DFT results

* Y3ZrRh4 in P4/mmm, -2% biaxial strain in the (001) plane: DFT (PBEsol) mean atomic volume 18 Å³ per atom
* IrRh2Pt12 in I4/m, at 5 GPa: r2SCAN meta-GGA mean atomic volume 15 Å³ per atom
* orthorhombic Ti6MnCo in Pmmm: DFT (PBEsol) mean atomic volume 14 Å³ per atom
* orthorhombic Ru2Ni3 in Immm: DFT (PBEsol) mean atomic volume 12 Å³ per atom
* rhombohedral Mg2HfGeO6 in R3, +2.4% uniaxial strain along [0001]: PET-MAD-S 1.6+D3(BJ) (machine-learned potential) mean atomic volume 11 Å³ per atom
* orthorhombic TaTiCo6 in Pmm2: r2SCAN meta-GGA (remark: doubtful) mean atomic volume 12 Å³ per atom
* trigonal MoCoGaC in P-3m1: r2SCAN meta-GGA mean atomic volume 12 Å³ per atom
* C7H3F2As in P21/m: r2SCAN+D3(BJ) mean atomic volume 13 Å³ per atom
* NiAs-type MgTe in P63/mmc, -0.5% uniaxial strain along [1-100]: SCAN0 mean atomic volume 26 Å³ per atom; vs experiment: unstrained MgTe (P63mc): volume 33.00 Å³/atom (diffraction)
* cubic PbTi2SnO6 in Fm-3m: DFT (PBEsol) mean atomic volume 12 Å³ per atom
* rhombohedral LaY2B6 in R-3m, +2% biaxial strain in the (0001) plane: DFT (PBEsol) mean atomic volume 13 Å³ per atom
* monoclinic ordered Sr1.5Ca1.5Ge5 in C2: HSE06 hybrid DFT mean atomic volume 24 Å³ per atom
* tetragonal YTi2S4I in P4/mmm, -1% biaxial strain in the (001) plane: r2SCAN meta-GGA mean atomic volume 25 Å³ per atom
* orthorhombic Co5Al6 in Immm: r2SCAN meta-GGA mean atomic volume 12 Å³ per atom
* orthorhombic Pb5Sn2Se7 in Immm, Immm order with 29% unlike pairs: DFT (PBEsol) mean atomic volume 28 Å³ per atom
* tetragonal Rb2AgF5 in P4/mmm, -1% uniaxial strain along [100]: DFT (PBEsol) mean atomic volume 20 Å³ per atom
* orthorhombic NiAg8In5 in Amm2, at 20 GPa: PET-OMAD-S (machine-learned potential) mean atomic volume 16 Å³ per atom
* rhombohedral Al4BAs4Sb in R3m: MACE-MPA-0 (machine-learned potential) mean atomic volume 23 Å³ per atom
* tetragonal ordered CdSe0.5Te0.5 in P-4m2, +1% uniaxial strain along [100]: Stillinger-Weber (force field) mean atomic volume 31 Å³ per atom
* cubic Ba2ZnSeO6 in Fm-3m: PBEsol+D3(BJ) mean atomic volume 12 Å³ per atom
* orthorhombic Sr4TiGeO8 in Cmmm: r2SCAN meta-GGA mean atomic volume 13 Å³ per atom
* hexagonal ZrAu2Al in P63/mmc, -1.6% biaxial strain in the (0001) plane: DFT-LDA mean atomic volume 17 Å³ per atom
* cubic NbRhCoCu in F-43m: MACE-MPA-0 (machine-learned potential) mean atomic volume 14 Å³ per atom
* monoclinic Ag2Sb2MnSe6 in C2, C2 order with 67% unlike pairs: MACE-MPA-0 (machine-learned potential) mean atomic volume 25 Å³ per atom
* monoclinic HfMoZr4N6 in Pm, -1.2% uniaxial strain along [001]: DFT (PBEsol) mean atomic volume 11 Å³ per atom
* MgZr2Pt4Zn in R-3m, R-3m order with 50% unlike pairs: SevenNet-0 (machine-learned potential) mean atomic volume 18 Å³ per atom
* Cs4Ca4AsPSb2 in Aem2, at 1.5 GPa: r2SCAN meta-GGA mean atomic volume 38 Å³ per atom
* trigonal MgPb3Sn2Se6 in P3m1, +2% uniaxial strain along [11-20]: DFT (PBEsol) mean atomic volume 27 Å³ per atom
* orthorhombic La3CP in Cmcm: HSE12 mean atomic volume 25 Å³ per atom
* Nb7Ni6 μ phase, at 10 GPa: DFT (PBEsol) mean atomic volume 13 Å³ per atom
* orthorhombic C2H4S2 in Pna21: HSE06+D3(BJ) mean atomic volume 14 Å³ per atom
* monoclinic Co2Pt3Pd2 in C2/m, spins ferromagnetic: DFT (PBEsol) mean atomic volume 14 Å³ per atom